{"compound": "N6Y5Zr", "space_group": "#12", "method": "r2SCAN meta-GGA", "volume [Å³/atom]": 14.1}
{"compound": "CuMg2", "space_group": "#70", "measured": "volume 18.22 Å³/atom (diffraction)", "method": "r2SCAN meta-GGA", "volume [Å³/atom]": 17.6}
{"compound": "PdSSe", "space_group": "#19", "method": "r2SCAN meta-GGA", "volume [Å³/atom]": 21.6}
{"compound": "MnO6ReSr2", "space_group": "#12", "method": "r2SCAN+U", "volume [Å³/atom]": 12.8}
{"compound": "C11H15BF2", "space_group": "#2", "method": "HSE06+D3", "volume [Å³/atom]": 8.6}
{"compound": "Ba3Lu2O6", "space_group": "#139", "method": "r2SCAN meta-GGA", "volume [Å³/atom]": 18.1}
{"compound": "Ir4Si4Sr3", "space_group": "#217", "method": "r2SCAN meta-GGA", "volume [Å³/atom]": 19.6}
{"compound": "MnFe7", "space_group": "Im-3m", "method": "r2SCAN meta-GGA", "volume [Å³/atom]": 12.1}
{"compound": "AlB6Ti2", "space_group": "#191", "method": "r2SCAN meta-GGA", "volume [Å³/atom]": 8.5}
{"compound": "Br6Cs2TlY", "space_group": "#225", "method": "r2SCAN+rVV10", "volume [Å³/atom]": 40.7}
{"compound": "MoW3", "space_group": "#225", "method": "r2SCAN meta-GGA", "volume [Å³/atom]": 15.8}
{"compound": "CrHfF6", "space_group": "I4/mmm", "method": "r2SCAN+U", "volume [Å³/atom]": 17.3}